Computed values

SevenNet-l3i5 (machine-learned potential) gives ordered YTa0.5Nb0.5O4 (space group C2) (+2.4% equibiaxial strain in (010)) an energy relative to the unstrained cell of 12.91 meV/atom and a mean in-plane stress, positive in tension of 6.514 GPa.
LAK predicts that ordered Hf0.5Zr0.5O2 (space group P-4m2) (remark: doubtful: it includes the strain energy of another functional's geometry) has a formation energy of -3.85 eV per atom.
PET-MAD-S 1.6 (machine-learned potential) predicts that ordered In0.5Ga0.25Al0.25Sb (space group P3m1) (+1.2% equibiaxial strain in (0001)) (remark: without LO-TO splitting) has a highest zone-center phonon of 312 cm⁻¹.
PBE predicts that Ag2 In1 Sb1 (space group I4/mmm) (at a pressure of 4 GPa) has a volume of 21.3 Å³ per atom.
r2SCAN+D3(BJ) gives rock-salt LaAs (space group Fm-3m) (+4.5% biaxial strain in the (001) plane) (remark: doubtful: so small a gap may close between the k-points) a calculated band gap of 0.09 eV.
PBE+U predicts that Cs2Rb2Cr2O5 (space group C2/c) has a lattice constant a of 7.570 Å, a lattice constant b of 18.05 Å, a lattice constant c of 7.401 Å and a β of the conventional cell of 101.8 °.
WC gives InGa3Al2As6 (space group P3m1) (remark: doubtful: the gap is so narrow that the bands may be inverted) an electron effective mass of 0.03 electron masses.
PBE predicts that fluorite-type CoSi2 (space group Fm-3m) ([001]–[110] shear strain: +4.5%) has a calculated band gap of 0.00 eV.
PBE+D3 gives Ni2In-type Rb2S a volume of 33.3 Å³ per atom. When Rb2S (Fm-3m) is measured, the volume is 37.31 Å³/atom (diffraction).
PBE0@PBE predicts that a sheet of BiOI (+3% uniaxial strain along a shortest lattice vector, other dimensions held) has an ionization energy of 7.23 eV.
MACE-MPA-0+D3(BJ) (machine-learned potential) predicts that Br6 Cs2 Pb1 Sn1 (space group Fm-3m) has a volume of 40.7 Å³ per atom.
PBE gives Nb2 P3 Ta1 (space group Immm) a density of states within about 0.2 eV of the Fermi level of 0.663 states/eV per atom.
PBEsol gives Mn3 N1 Ni1 (space group Pm-3m) a density of 7.605 g/cm³, a mean distance to the nearest neighbour of 2.019 Å, a lattice constant a of 3.729 Å and a mean distance from the Mn site to its 2 nearest neighbours of 1.865 Å. In experiments on it, a = 3.881 Å (295 K, neutron powder diffraction).
PET-OMat-S (machine-learned potential) predicts that Co1 Ni2 O6 Te1 (space group R3) (+1.5% equibiaxial strain in (0001)) has a volume of 11.0 Å³ per atom.
PBE gives TlAlPAs (space group P3m1) a volume of 26.1 Å³ per atom.
WC predicts that tetragonal zircon BiVO4 (ε_[110] = +2.4%, uniaxial) has a calculated smallest direct gap of 2.590 eV.
SevenNet-0 (machine-learned potential) gives TiNb3Ru4 (space group P4/mmm) (-3.6% biaxial strain in the (001) plane) an energy relative to the unstrained cell of 9.663 meV/atom and a mean in-plane stress, positive in tension of -2.364 GPa.
r2SCAN gives clinopyroxene CaFeSi2O6 a lattice constant a of 9.865 Å, a lattice constant b of 8.983 Å, a lattice constant c of 5.230 Å, a density of 3.668 g/cm³, a mean distance to the nearest neighbour of 1.735 Å and a β of the conventional cell of 104.2 °. As measured, it has a = 9.845, b = 9.029, c = 5.245 Å (single crystal, 298 K, single-crystal X-ray diffraction, on the paper's own axes) and a density of 3.55 g/cm³ (hedenbergite (monoclinic pyroxene)).
PBE predicts that MgCdS2 (space group P3m1) (+4.5% uniaxial strain along [11-20], other dimensions held) has a mean distance to the nearest neighbour of 2.522 Å, a shortest distance from S to its first shell of neighbours of 2.498 Å and a longest distance from S to its first shell of neighbours of 2.591 Å.
PBEsol gives a sheet of PbBi2Te4 an electron affinity of 4.42 eV.
PBEsol gives Ba1 K2 S2 (space group P-3m1) a lowest optical phonon at the zone centre (negative if imaginary) of 81.81 cm⁻¹, a mean electronic relative permittivity of 3.897, a long-wavelength refractive index (mean over directions) of 1.974 and a birefringence (extraordinary less ordinary index) of -0.068.
PBE gives Ag1 Al2 Ni1 (space group R3m) (-3% equibiaxial strain in (0001)) a density of states within about 0.2 eV of the Fermi level of 0.461 states/eV per atom, a mean Fermi velocity of 5.299 10⁵ m/s and a mean in-plane stress, positive in tension of -6.917 GPa.
r2SCAN+SOC predicts that CaF2-type PtAl2 has a density of states within about 0.2 eV of the Fermi level of 0.377 states/eV per atom and a mean Fermi velocity of 9.820 10⁵ m/s.
MACE-MPA-0 (machine-learned potential) gives Al4 Mg1 O8 Pb1 (space group F-43m) a lowest optical phonon at the zone centre (negative if imaginary) of 138.5 cm⁻¹.
PBE predicts that ordered Cd0.5Zn0.5S (space group P3m1) (-1.2% equibiaxial strain in (10-10)) has a volume of 22.8 Å³ per atom.
revPBE predicts that sphalerite-type CdTe has a hole mass (harmonic mean over directions) of 0.165 m_e. Measurements on it find a hole mass of 0.75 m_e (zincblende).
vdW-DF-cx gives W4S5Te3 (space group Pm) (remark: doubtful) an electron effective mass of 0.59 electron masses.
r2SCAN predicts that Mo3Cr3Pb2 (space group R32) (remark: doubtful) has a formation energy of 0.51 eV per atom.
PET-OMat-S (machine-learned potential) gives rutile VO2 (space group P42/mnm) (ε_[001] = -1%, uniaxial) (remark: doubtful: it relaxed to a cell whose proportions differ from the given one's by over 8%) an energy relative to the unstrained cell of 0.865 meV/atom and a uniaxial stress, positive in tension of -2.542 GPa.
GFN1-xTB (tight binding) gives hcp Ir (space group P63/mmc) (-2% biaxial strain in the (0001) plane) a volume of 15.0 Å³ per atom. Experimentally, unstrained Ir (Fm-3m) has a volume of 14.15 Å³/atom (diffraction).
PW91 gives ordered Si0.5Ge0.5 (space group P63/mmc) (remark: doubtful: it includes the strain energy of another functional's geometry) an energy relative to the P3m1 structure of 346.3 meV/atom.
r2SCAN predicts that thortveitite-type Ca2As2O7 has a calculated band gap of 4.14 eV.